Calculated properties

compound & space group & system & functional & remark & result & expt. \\
\hline
Al$_{2}$HfZn & P4/mmm & - & optB88-vdW & - & electronic DOS in a window of about ±0.2 eV centered on the Fermi energy 0.259 states/eV per atom; average Fermi velocity 8.146 10⁵ m/s & - \\
MgNbPt2 & P4/mmm & - & optB88-vdW & - & electronic DOS in a window of about ±0.2 eV centered on the Fermi energy 0.419 states/eV per atom & - \\
PdPt$_{2}$Sb$_{2}$ & R$\bar{3}$m & - & AM05 & - & electronic DOS in a window of about ±0.2 eV centered on the Fermi energy 0.385 states/eV per atom; arithmetic mean of the Voigt and Reuss shear moduli 27.29 GPa; isotropic Young's modulus in the Voigt–Reuss–Hill (VRH) scheme 76.82 GPa; elastic stiffness constant C$_{11}$ 164.3 GPa; elastic stiffness constant C$_{12}$ 138.8 GPa; elastic stiffness constant C$_{13}$ 108.0 GPa & - \\
Al$_{4}$As$_{3}$InN$_{2}$ & R3m & on the lattice of InGa4N2As3 & revTPSS & - & electronic DOS in a window of about ±0.2 eV centered on the Fermi energy 0.075 states/eV per atom & - \\
LuNi & Pm$\bar{3}$m & - & r2SCAN+rVV10 & - & electronic DOS in a window of about ±0.2 eV centered on the Fermi energy 0.580 states/eV per atom; average Fermi velocity 7.155 10⁵ m/s; intraband plasma frequency ω$_{p}$ (isotropic average) 6.670 eV; direction-averaged ρλ 7.725 10⁻¹⁶ Ω m² & - \\
AlTa & Cmmm & - & r2SCAN+rVV10 & - & electronic DOS in a window of about ±0.2 eV centered on the Fermi energy 0.354 states/eV per atom; average Fermi velocity 6.120 10⁵ m/s & - \\
BaPd$_{2}$Sn$_{2}$ & C2/m & +2.4% uniaxial strain along [100] & HSE06 & - & electronic DOS in a window of about ±0.2 eV centered on the Fermi energy 0.462 states/eV per atom; energy relative to the unstrained structure 2.499 meV atom⁻¹; uniaxial stress (tension positive) 1.112 GPa & - \\
CuGeSr & P6$_{3}$/mmc & +0.8% biaxial strain in the (11-20) plane & HSE06 & - & electronic DOS in a window of about ±0.2 eV centered on the Fermi energy 0.435 states/eV per atom; energy relative to the unstrained structure 0.522 meV atom⁻¹; half-trace of the in-plane stress tensor (compression negative) 0.572 GPa & - \\
V4RhAu3 & I4/mmm & on the lattice of Ta4RhAu3 & HSE12 & doubtful: the cells may be in different spin or electronic states, so their differences needn't come from the stated change & electronic DOS in a window of about ±0.2 eV centered on the Fermi energy 0.251 states/eV per atom & - \\
AgRh$_{2}$Sc$_{3}$ & P4/mmm & - & r2SCAN+SOC & doubtful & electronic DOS in a window of about ±0.2 eV centered on the Fermi energy 0.460 states/eV per atom & - \\
Ni$_{3}$Y$_{2}$Zn & R$\bar{3}$m & - & r2SCAN & - & electronic DOS in a window of about ±0.2 eV centered on the Fermi energy 0.661 states/eV per atom & - \\
BiO$_{2}$Y$_{2}$ & I4/mmm & +4.5% uniaxial strain along [100] & PBEsol & - & electronic DOS in a window of about ±0.2 eV centered on the Fermi energy 0.130 states/eV per atom; uniaxial stress (tension positive) 3.854 GPa & - \\
Al$_{5}$MoTi$_{2}$ & Pmm2 & - & PBEsol & - & electronic DOS in a window of about ±0.2 eV centered on the Fermi energy 0.588 states/eV per atom; arithmetic mean of the Voigt and Reuss shear moduli 74.17 GPa; isotropic Young's modulus in the Voigt–Reuss–Hill (VRH) scheme 186.8 GPa; ν$_{VRH}$ 0.259; isotropic aggregate V$_{P}$ 7.187 km s⁻¹; polycrystalline transverse sound velocity 4.097 km s⁻¹ & - \\
La2PtZnSi2 & P-6m2 & - & r2SCAN & - & electronic DOS in a window of about ±0.2 eV centered on the Fermi energy 0.727 states/eV per atom; intraband plasma frequency ω$_{p}$ (isotropic average) 2.474 eV; in-plane Drude plasma frequency 2.817 eV; c-axis Drude plasma frequency 1.575 eV; direction-averaged ρλ 21.91 10⁻¹⁶ Ω m²; product of resistivity and electron mean free path in the ab plane 18.09 10⁻¹⁶ Ω m² & - \\
BaPtSn3 & I4mm & on the lattice of BaPtGe3 & HSE06 & - & electronic DOS in a window of about ±0.2 eV centered on the Fermi energy 0.240 states/eV per atom & - \\
AuMg$_{4}$Rh & P4/mmm & - & HSE06 & - & electronic DOS in a window of about ±0.2 eV centered on the Fermi energy 0.250 states/eV per atom & - \\
CoPtSi$_{4}$ & P4/mmm & at 6 GPa & HSE06 & - & electronic DOS in a window of about ±0.2 eV centered on the Fermi energy 0.200 states/eV per atom & - \\
LiO8 & C2 & - & r2SCAN & - & electronic DOS in a window of about ±0.2 eV centered on the Fermi energy 0.289 states/eV per atom & - \\
Bi$_{2}$Cd$_{2}$Mg & P$\bar{3}$m1 & - & PBEsol & - & electronic DOS in a window of about ±0.2 eV centered on the Fermi energy 0.289 states/eV per atom; arithmetic mean of the Voigt and Reuss shear moduli 6.43 GPa; isotropic Young's modulus in the Voigt–Reuss–Hill (VRH) scheme 18.37 GPa; elastic stiffness constant C$_{11}$ 52.87 GPa; elastic stiffness constant C$_{12}$ 48.23 GPa; elastic stiffness constant C$_{13}$ 29.39 GPa & - \\
CaAg3Ga & I4mm & - & optB86b-vdW & - & electronic DOS in a window of about ±0.2 eV centered on the Fermi energy 0.427 states/eV per atom & - \\
β-nickel monoaluminide & - & +4.5% shear strain between [110] and [001] & LAK & - & electronic DOS in a window of about ±0.2 eV centered on the Fermi energy 0.433 states/eV per atom; average Fermi velocity 6.749 10⁵ m/s; energy relative to the unstrained structure 10.48 meV atom⁻¹; shear component of the stress tensor 6.095 GPa & - \\
Rh5Zn & P4/mmm & +1.6% biaxial strain in the (001) plane & r2SCAN & - & electronic DOS in a window of about ±0.2 eV centered on the Fermi energy 1.263 states/eV per atom; energy relative to the unstrained structure 6.985 meV atom⁻¹; half-trace of the in-plane stress tensor (compression negative) 4.771 GPa & - \\
In$_{2}$Ru & Fddd & - & WC & - & electronic DOS in a window of about ±0.2 eV centered on the Fermi energy 0.133 states/eV per atom & - \\
Ca2Ni & I4/mcm & on the lattice of Ca2Rh & HSE06 & - & electronic DOS in a window of about ±0.2 eV centered on the Fermi energy 0.466 states/eV per atom & - \\
CuGe$_{2}$InO$_{6}$ & R3 & - & r2SCAN+rVV10 & - & electronic DOS in a window of about ±0.2 eV centered on the Fermi energy 0.623 states/eV per atom & - \\
PdB4 & R-3m & - & HSE06 & - & electronic DOS in a window of about ±0.2 eV centered on the Fermi energy 0.086 states/eV per atom & - \\
C$_{3}$MoSiTi & P3m1 & - & r2SCAN & - & electronic DOS in a window of about ±0.2 eV centered on the Fermi energy 0.396 states/eV per atom & - \\
Cu$_{2}$LaNbTa & I$\bar{4}$m2 & - & r2SCAN & - & electronic DOS in a window of about ±0.2 eV centered on the Fermi energy 1.230 states/eV per atom & - \\
Ti5Ir & P4/mmm & - & WC & - & electronic DOS in a window of about ±0.2 eV centered on the Fermi energy 1.271 states/eV per atom & - \\
ordered Nb$_{0.5}$Ta$_{0.5}$Al$_{3}$ & C2/m & - & LDA & - & electronic DOS in a window of about ±0.2 eV centered on the Fermi energy 0.164 states/eV per atom & - \\
SeSnZn & P3m1 & on the lattice of HgSnSe & PBEsol & - & electronic DOS in a window of about ±0.2 eV centered on the Fermi energy 0.350 states/eV per atom; average Fermi velocity 6.791 10⁵ m/s & - \\
alpha-titanium & - & +1.5% biaxial strain in the (10-10) plane & WC & - & electronic DOS in a window of about ±0.2 eV centered on the Fermi energy 1.169 states/eV per atom; average Fermi velocity 2.667 10⁵ m/s; intraband plasma frequency ω$_{p}$ (isotropic average) 3.872 eV; direction-averaged ρλ 11.30 10⁻¹⁶ Ω m²; energy relative to the unstrained structure 4.056 meV atom⁻¹; half-trace of the in-plane stress tensor (compression negative) 2.542 GPa & unstrained Ti (P63/mmc): plasma energy = 2.52 eV (Drude fit by eye to infrared optical constants) \\